First-principles data

beta-tellurium trioxide, B on the Te site, 1 in every 8 substituted by r²SCAN+D3(BJ)-ATM => M_tot per cell 1 μ_B, maximum local spin moment 0.368 μ_B
HfSe3 [P21/m], Lu substituting for Hf, 1 in 8 by HSE06+D3(BJ) => theoretical widest band gap in the vicinity of the Fermi level 0.645 eV, theoretical E_LUMO − E_HOMO 0.000 eV [expt.: undoped HfSe3 (P21/m): band gap = 1.02 eV]
InPd4La2Ge3 [P-4m2, tetragonal], neutral Pd on the Ge site (4-fold site), relative to the pure elements, supercell of 30 atoms by SevenNet-0 (machine-learned potential) => defect formation enthalpy ΔHf -0.06 eV
NbZr3C2N2 [P-6m2, hexagonal], (11-20) facet, film 6.3 angstroms in thickness by r2SCAN => surface energy 2.93 J/m²